{"compound": "BiYBa", "space_group": "I4/mmm", "method": "MVS", "near-Fermi-level density of states (DOS, window half-width ≈ 0.2 eV) [states/eV per atom]": 1.315}
{"compound": "Zn2IrY8", "space_group": "C2/m", "system": "(1 1 0) face, slab thickness = 4.8 Å", "method": "N12", "remark": "doubtful: it includes the strain energy of another functional's geometry", "surface energy σ [J/m²]": 1.14}
{"compound": "Al9CuAgPt", "space_group": "P4mm", "system": "point defect Pb_Al (site 9 of 9), site fraction 1/36", "method": "r²SCAN+rVV10", "ΔE_sub [eV]": 1.50}
{"compound": "Ba2GaSe", "space_group": "Cmcm", "method": "PET-OMAD-S (machine-learned potential)", "polycrystalline shear modulus in the Voigt-Reuss-Hill approximation [GPa]": 14.51, "modulus of elasticity (Hill average) [GPa]": 37.34, "Poisson's ratio ν_H in the Hill approximation": 0.287, "longitudinal sound velocity v_l (polycrystalline) [km s⁻¹]": 3.136, "polycrystalline shear wave velocity [km s⁻¹]": 1.715, "Debye temperature from elastic constants [K]": 173.0}
{"compound": "Ge5Si4C", "space_group": "Imm2", "system": "neutral point defect Si_Ge (site 2 of 5), 50 atoms per supercell, pure elements as reference", "method": "HSE06 hybrid DFT", "remark": "doubtful: it includes the strain energy of another functional's geometry", "formation energy [eV]": -0.08}
{"compound": "Al2AgZr2", "space_group": "P4/mbm", "system": "(1 0 0) face, slab thickness = 16.6 Å", "method": "HSE06 hybrid DFT", "remark": "doubtful: it includes the strain energy of another functional's geometry", "surface energy σ [J/m²]": 1.92}
{"compound": "CaLaCo4As4", "space_group": "P4/mmm", "system": "(101) surface, 3.7 Å film", "method": "PBEsol+SOC", "near-Fermi-level density of states (DOS, window half-width ≈ 0.2 eV) [states/eV per atom]": 0.926, "max. atomic spin moment m_s [μB]": 0.726, "largest absolute orbital contribution to an atom's magnetic moment [μB]": 0.079}
{"compound": "cupric oxide", "space_group": "P42/mmc", "method": "LDA+U", "near-Fermi-level density of states (DOS, window half-width ≈ 0.4 eV) [states/eV per atom]": 0.515}
{"compound": "Mn2Cl2BrI", "space_group": "Cm", "system": "neutral Cl vacancy (site 2 of 2), 24-atom cell, from the pure elements", "method": "rVV10", "formation energy [eV]": 3.44}
{"compound": "alpha-NiMoO4", "space_group": "C2/m", "method": "Hartree-Fock", "max. atomic spin moment m_s [μB]": 1.911, "experiment": "ordered moment 1.62 μB (for Ni, 1.5 K, neutron powder diffraction)"}
{"compound": "NpAsS", "space_group": "P4/nmm", "system": "(1 0 0) face, slab thickness = 7.6 Å", "method": "PET-OMat-S (machine-learned potential)", "surface energy σ [J/m²]": 1.00}
{"compound": "Sr2CaPbSe4", "space_group": "P2/m", "method": "PBEsol+D3(BJ)", "remark": "doubtful: it includes the strain energy of another functional's geometry", "formation enthalpy [eV atom⁻¹]": -1.67}
{"compound": "InNi3RuSi7", "space_group": "P1", "system": "closely spaced dopants", "method": "optPBE-vdW", "remark": "doubtful: it includes the strain energy of another functional's geometry", "pair interaction energy E_int (negative values indicate attraction) [eV]": -0.302}
{"compound": "RhNbZr2", "space_group": "P4/mmm", "system": "(1 1 0) face, slab thickness = 7.0 Å", "method": "r²SCAN+SOC", "surface energy σ [J/m²]": 2.02}
{"compound": "GaZnMg", "space_group": "P-6m2", "system": "(11-20) face, slab thickness = 6.5 Å", "method": "PET-OMat-S (machine-learned potential)", "surface energy σ [J/m²]": 0.67}
{"compound": "La3Ba", "space_group": "P4/mmm", "system": "(1 1 0) face, slab thickness = 5.2 Å", "method": "vdW-DF-cx", "work function φ [eV]": 1.33}
{"compound": "barium bismuthate", "space_group": "R3", "system": "point defect P_Bi (site 2 of 2), site fraction 1/8", "method": "SevenNet-l3i5 (machine-learned potential)", "ΔE_sub [eV]": -2.09}
{"compound": "CaGeP2O8", "space_group": "C2/c", "system": "point defect Bi_Ge, site fraction 1/4", "method": "DFT (PBEsol)", "total magnetic moment per cell [μB]": 1, "max. atomic spin moment m_s [μB]": 0.143}
{"compound": "Hf3Co4Si4", "space_group": "Immm", "system": "neutral Co-on-Hf antisite (6-fold site), 33-atom cell, from the pure elements", "method": "r2SCAN meta-GGA", "remark": "doubtful: it includes the strain energy of another functional's geometry", "formation energy [eV]": 3.08}
{"compound": "TiPt2Al", "system": "(110) film, about 8 Å thick, with Ga for the outermost Al", "method": "DFT (PBEsol)", "remark": "doubtful", "near-Fermi-level density of states (DOS, window half-width ≈ 0.2 eV) [states/eV per atom]": 0.787, "max. atomic spin moment m_s [μB]": 0.649}
{"compound": "Al2AuMg8", "space_group": "Immm", "system": "(0 0 1) face, slab thickness = 7.1 Å", "method": "BEEF-vdW", "surface energy σ [J/m²]": 0.81}
{"compound": "Al3Ga3In2As8", "space_group": "R3m", "method": "HSE06 hybrid DFT", "theoretical maximum bandgap in the neighbourhood of the Fermi energy [eV]": 1.081, "theoretical energy separation between the highest filled and lowest empty states [eV]": 1.081}
{"compound": "PbSr2", "space_group": "Pnma", "system": "(0 0 1) face, slab thickness = 5.0 Å", "method": "DFT (PBEsol)", "work function φ [eV]": 2.07}
{"compound": "CdThNAs", "space_group": "R-3m", "system": "point defect C_N, site fraction 1/8", "method": "HSE06 hybrid DFT", "remark": "doubtful: it includes the strain energy of another functional's geometry", "ΔE_sub [eV]": 3.90}
{"compound": "Ca2PF", "space_group": "Pmmn", "system": "(0 1 0) face, slab thickness = 10.6 Å", "method": "optB88-vdW", "electron affinity (EA) [eV]": 1.69}
{"compound": "Fe3Tl2S4", "space_group": "C2/m", "system": "neutral point defect V_Tl, 36 atoms per supercell", "method": "r2SCAN meta-GGA", "near-Fermi-level density of states (DOS, window half-width ≈ 0.4 eV) [states/eV per atom]": 0.428, "spin polarisation of the electronic states near the Fermi level [%]": -18.03, "total magnetic moment per cell [μB]": 46.53, "max. atomic spin moment m_s [μB]": 3.415}
{"compound": "AgTi3", "space_group": "P4/nmm", "system": "(1 0 0) face, slab thickness = 7.2 Å", "method": "HSE03", "theoretical bandgap energy [eV]": 0.00}
{"compound": "InAl2P3", "space_group": "Cc", "system": "(010) surface, 5.9 Å film", "method": "N12", "theoretical direct band gap [eV]": 0.782}
{"compound": "L12 MnPd3", "space_group": "Pm-3m", "system": "(111) surface, 11.1 Å film", "method": "MACE-MPA-0 (machine-learned potential)", "surface energy σ [J/m²]": 1.40}
{"compound": "Be2LiNaAs2", "space_group": "P-3m1", "method": "r2SCAN meta-GGA", "unit-cell parameter a [angstrom]": 3.787, "c-axis lattice parameter [angstrom]": 8.245}
{"compound": "cubic perovskite strontium metasilicate", "system": "point defect Pb_Sr, site fraction 1/8", "method": "HSE06 hybrid DFT", "theoretical maximum bandgap in the neighbourhood of the Fermi energy [eV]": 4.418, "theoretical energy separation between the highest filled and lowest empty states [eV]": 4.418}
{"compound": "CaHfIr", "space_group": "P4/nmm", "system": "(100) surface, 6.7 Å film", "method": "r2SCAN meta-GGA", "work function φ [eV]": 3.47}